Computed values

Al1 Sb1 (F$\bar{4}$3m), (110) slab, film 17.4 angstroms in thickness by PBEsol => valence band maximum below the vacuum level 4.85 eV [measured: ionisation energy 5.22 eV (single crystal, (110) face, 2e+17 carriers per cm³, 300 K, p-type, photoemission threshold)]
ordered Hf$_{0.25}$Ti$_{0.75}$O$_2$ (I$\bar{4}$2m) by PBEsol => calculated band-gap energy 2.49 eV
ordered Ge$_{0.75}$Si$_{0.25}$ (P3m1) by PW91 (remark: doubtful: it includes the strain energy of another functional's geometry) => E$_f$ 0.05 eV atom⁻¹
Al6 As1 P3 Sb2 (C2), (100) slab, film 12.3 angstroms in thickness by PBE => surface energy 0.60 J/m2
Pb3 S2 Se1 (P$\bar{3}$m1), neutral selenium monovacancy, pure-element reservoirs, 36-atom supercell by SevenNet-0 (machine-learned potential) => energy of formation 1.34 eV
As2 Mg4 P2 Pb1 (P4/mmm) by PBEsol (remark: doubtful) => density of states N(E) averaged over approximately E$_F$ ± 0.4 eV 0.475 states/eV per atom
Bi3 Pt2 Sb1 (R$\bar{3}$) by PET-OMat-S (machine-learned potential) => volume 25.8 A^3/atom
Hf3W3C5 (Cm), neutral C vacancy (site 2 of 3), 33-atom cell by r2SCAN => density of states N(E) averaged over approximately E$_F$ ± 0.4 eV 0.330 states/eV per atom
tetragonal WSi$_2$ (I4/mmm), (100) slab, film 4.8 angstroms in thickness by PET-OMAD-S (machine-learned potential) => surface energy 2.79 J/m2
O6 Sb1 Sr2 V1 (Amm2) by PET-OMat-S (machine-learned potential) => Θ$_D$ (elastic) 349.8 K
Ge2 Se1 Sn1 Te2 (P3m1), (11$\bar{2}$0) slab, film 6.3 angstroms in thickness by PBEsol => valence band maximum below the vacuum level 4.64 eV
As1 P1 Sn1 Zn1 (R3m), neutral zinc-on-phosphorus antisite defect, pure-element reservoirs, 28-atom supercell by SevenNet-l3i5 (machine-learned potential) => energy of formation 0.78 eV
Al1 As3 Ga1 In1 (P3m1), (11$\bar{2}$0) slab, film 6.2 angstroms in thickness by HSE06@PBE => calculated band-gap energy 1.03 eV
Ba1 O6 Sn1 Sr1 Zr1 (I4/mmm) by MACE-MPA-0 (machine-learned potential) (remark: doubtful: the cell and its end members may not have kept one structure) => energy relative to the composition-weighted average of Ba$_2$ZrSnO$_6$ and Sr$_2$ZrSnO$_6$ in their P4/mmm forms 2.641 meV atom⁻¹
GeTiO4 (P-421m), Sc substituting for Ti, 1 in 4 by AM05 (remark: doubtful: it includes the strain energy of another functional's geometry) => substitution energy 1.12 eV
Pb1 Sn2 Te3 (C2/m) by LDA => volume 31.1 A^3/atom
Au2 Ni3 (R$\bar{3}$m), (10$\bar{1}$1) slab, film 9.4 angstroms in thickness by PBEsol => surface energy 1.51 J/m2
Pb1 Te1 (Fm$\bar{3}$m), (110) slab, film 13.5 angstroms in thickness by HSE06 => calculated minimum direct energy gap 1.202 eV [measured: bulk Pb1 Te1 (rocksalt, Fm-3m): smallest direct gap 0.32 eV (300 K)]
Nb1 Se2 (P6$_3$/mmc), freestanding sheet, N = 4 layers by vdW-DF-C09 => calculated band-gap energy 0.00 eV [measured: bulk Nb1 Se2 (2H, P63/mmc): band gap 0 eV (a metal, no gap)]
ordered Sn$_{0.5}$Si$_{0.5}$O$_2$ (C222$_1$), (110) slab, film 5.1 angstroms in thickness by PW91 => valence band maximum below the vacuum level 8.27 eV
Fe1 Rh1, (110) slab, ca. 11 Å thick, outermost iron exchanged for magnesium by PBEsol => calculated band-gap energy 0.00 eV
Ni1 Sn2 Zn1 (P$\bar{3}$m1), (10$\bar{1}$0) slab, film 7.3 angstroms in thickness by PBE => avg. NN distance r$_{NN}$ 2.564 Å, separation of the film's two opposite outermost atomic planes 5.771 Å, shortest interatomic distance 2.533 Å
scheelite-type CaWO$_4$ by PET-MAD-S 1.6 (machine-learned potential) => volume 13.0 A^3/atom [measured: volume 13.03 Å³/atom (diffraction)]
LaLuZr2O7 (Imma) by r²SCAN+rVV10 => compression modulus 179 GPa
O2 Ru1 (P4$_2$/mnm) by r2SCAN => density of states N(E) averaged over approximately E$_F$ ± 0.4 eV 0.574 states/eV per atom
WSSe (R3m) by r2SCAN => hole effective mass (harmonic mean over directions) 0.677 m_0
ordered In$_{0.8}$Al$_{0.2}$N (C2/m), (110) slab, film 9.1 angstroms in thickness by PBEsol => calculated band-gap energy 0.00 eV
C2 Si1 Zr1 (R3m), neutral silicon monovacancy, cell size N$_{atoms}$ = 28 by LDA (remark: doubtful: the moment doesn't fit the electron count, so bands are partly filled on this k-mesh) => cell spin magnetic moment 1.142 Bohr magnetons, highest spin magnetic moment among all atomic sites 0.233 Bohr magnetons
Cu1 O2 Sn1 (P4mm), freestanding sheet, N = 3 layers by rev-vdW-DF2 => cleaving energy 0.27 J/m2
Mo1 O8 V2, hafnium atom occupying a vanadium lattice site (site 2 of 2) in a sheet, 1 out of 6 by HSE06 => calculated electronic gap between occupied and empty levels 2.775 eV, cell spin magnetic moment 1 Bohr magnetons, highest spin magnetic moment among all atomic sites 0.736 Bohr magnetons
ordered Ba$_{0.5}$Sr$_{0.5}$Si$_2$ (I$\bar{4}$m2) by vdW-DF2 => density of states N(E) averaged over approximately E$_F$ ± 0.4 eV 0.306 states/eV per atom
ordered Ga$_{1.5}$Al$_{0.5}$S$_3$ (R3) by HSE06+D3(BJ) => calculated largest gap near E$_F$ 2.137 eV, calculated electronic gap between occupied and empty levels 2.137 eV